Simulation summary

Cu3PSb [Pmm2]; PET-MAD-S 1.6 (machine-learned potential) (remark: doubtful: it relaxed to a cell whose proportions differ from the given one's by over 8%); volume: 17 Å³ per atom
CsCl-type CoSi; DFT-PBEsol; volume: 10 Å³ per atom
Cs2SnI6 [Fm-3m]; PET-OMat-S (machine-learned potential); volume: 49 Å³ per atom; vs measured: volume = 43.67 Å³/atom (293 K, diffraction)
ordered W0.5Mo0.5Se3 [P4/mmm]; DFT-r2SCAN; volume: 30 Å³ per atom
ZrTaF6 [Fm-3m]; DFT-PBE; volume: 18 Å³ per atom
ordered Sn0.75Si0.25O2 [Cmmm], +3% (100) biaxial strain; DFT-PBE; volume: 12 Å³ per atom
ordered Cd0.5Zn0.5F2 [Cmmm]; DFT (LDA); volume: 13 Å³ per atom
AgHgO [P4/mmm]; revPBE; volume: 20 Å³ per atom